DFT results

compound & symmetry & expt. & functional & result \\
\hline
fluorite-type SrCl2 & Fm-3m & band gap = 7.5 eV (Cl K and L2) & DFT-PBEsol & calculated band gap 5.2 eV \\
MoPt & Pmma & - & DFT-PBEsol & atomic volume 15 Å³ per atom \\